Simulation summary

Pb3BiK2 (R-3m)
functional: PBEsol
remark: doubtful: the k-mesh, or the interpolation on it, may be too coarse
formation energy: -0.25 eV/atom

graphite (carbon) (P63/mmc), 2D form, 2 layers
functional: rev-vdW-DF2
computed band gap: 0.00 eV
experiment: C (P63/mmc): band gap 0.0 eV (film, 1 layer, electrical transport in field-effect transistors)

Al3As2Sb (P3m1), neutral vacant Sb site (Va_Sb) (site 2 of 2), 36-atom cell
functional: RPBE+D3
remark: doubtful: the moment doesn't fit the electron count, so bands are partly filled on this k-mesh
net spin moment of the cell: 0.868 μB
largest spin moment on one atom: 0.063 μB

CoNiSi4 (R-3m), (11-20) surface, 5.7 Å film
functional: r2SCAN
work function: 4.95 eV

W2MoReS8 (Pm), sheet, 1 layer
functional: PBEsol
density of states within about 0.2 eV of the Fermi level: 0.526 states/eV per atom

hexagonal GST-147
functional: PBE+D2
computed gap between filled and empty levels: 0.097 eV

Pb2Si (Imm2), (010) surface, 20.8 Å film
functional: PBE
remark: doubtful: the cells may differ in a second way, such as a distortion that only some of them made, so their differences needn't come from the stated change
surface energy: -0.11 J/m2

Sn2CuAu(11-20) surface (P-3m1), 8.5 Å film
functional: PBEsol
density of states within about 0.2 eV of the Fermi level: 0.465 states/eV per atom

ordered Hf0.125Zr0.125Ti0.75Si (Cmmm)
functional: PBE
density of states within about 0.4 eV of the Fermi level: 0.593 states/eV per atom

cobalt aluminate (CoAl2O4) (Fd-3m), Zn-on-Co substitution (Zn_Co), 1 in 4
functional: vdW-DF
remark: doubtful: it includes the strain energy of another functional's geometry
substitution energy: -1.75 eV

HfSSe (P21/m), sheet, 2 layers
functional: PBE+D3(BJ)
cleavage energy: 0.41 J/m2

ordered Si0.5Sn0.5 (Imm2), neutral vacant Sn site (Va_Sn) (site 3 of 3), 30-atom cell, Si-rich
functional: PBEsol
formation energy: 1.93 eV

orthorhombic lead fluoride(001) surface, 11.7 Å film
functional: AM05
surface energy: 0.24 J/m2

TiSi, (100) film, about 7 Å thick, with Nb for the outermost Ti
functional: optB86b-vdW
density of states within about 0.2 eV of the Fermi level: 0.662 states/eV per atom

strontium titanate (SrTiO3) (R3m)
functional: PBE
lattice constant a: 5.582 Å
lattice constant c: 6.858 Å
density: 4.939 g/cm³
mean distance to the nearest neighbour: 2.063 Å
mean distance from Sr to its 12 nearest neighbours: 2.796 Å
experiment: SrTiO3 (Pm-3m): density 5.13 g/cm³ (specific gravity)

ZrGe2 (Cmcm), (001) surface, 5.7 Å film
functional: PBEsol
work function: 4.21 eV

ordered Cd0.5Zn0.5Se(11-20) surface (P3m1), 8.3 Å film
functional: HSE06@PBE
ionization energy: 6.45 eV

FeTeO4F (C2/c)
functional: PBEsol
remark: not the ground state
bulk modulus: 42 GPa

β-yttrium disilicate(110) surface, 5.4 Å film
functional: PBEsol
electron affinity: 2.42 eV

CuAu-type In0.5Ga0.5As, Zn-on-In substitution (Zn_In), 1 in 8
functional: PBE+D3(BJ)
remark: doubtful: it includes the strain energy of another functional's geometry
substitution energy: 0.34 eV

ordered W0.5Mo0.5SeTe (Pmn21), 2D form, 3 layers
functional: r²SCAN+rVV10
remark: doubtful
work function: 4.54 eV

GaIn2Sb2As(010) surface (Cm), 6.7 Å film
functional: PBE+D3(BJ)
ionization energy: 4.65 eV

HfZrS2Se2 (Cm)
functional: PBE+D3(BJ)
volume: 23.0 Å³/atom

W2Mo (Cmmm), (010) surface, 19.1 Å film
functional: PBE
computed band gap: 0.00 eV